At the HSE06 level, SrMgSi in Pnma (-2% uniaxial deformation along [100]) shows a calculated band gap of 0.28 eV.
According to PBE0, ordered Si0.5Sn0.5 in P-3m1 (+2% uniaxial deformation along [11-20]) (remark: doubtful) has a calculated band gap of 1.31 eV.
According to rMS-RPBEl, Sc4Mn4PbSi3 in I4mm (ferromagnetic (101) planes stacked antiferromagnetically) has a calculated band gap of 0.00 eV.
According to r2SCAN0, RbMnBiCl6 in P312 (keeping the CsMnBiCl6 lattice) has a calculated band gap of 5.72 eV.
At the N12 level, NdNiBi in F-43m shows a calculated band gap of 0.00 eV.
According to DSH, barium hexafluoroplumbate in R-3 has a calculated band gap of 7.87 eV.
According to rSCAN, ordered Ta0.5Nb0.5W3 in P4/mmm has a calculated band gap of 0.00 eV.
At the DD-PBE0 level, C28H30O2S2 in P-1 shows a calculated band gap of 2.48 eV.
According to GW (G₀W₀@r2SCAN), Ge2SiN4 in I-42d (+2% uniaxial strain along [001], other dimensions held) has a calculated band gap of 4.35 eV.
At the LDA level, magnesium metagermanate ilmenite shows a calculated band gap of 4.08 eV. Experiment gives MgGeO3 (Pbca) an optical gap of 5.68 eV (polycrystal, 295 K, diffuse reflectance).
At the HSE06 level, CrRu3 in Pm-3m (+2.4% strain along [001], no Poisson relaxation) shows a calculated band gap of 0.00 eV.
At the GW (G₀W₀@r2SCAN) level, Cd6S2Se3Te in Cm shows a calculated band gap of 1.30 eV.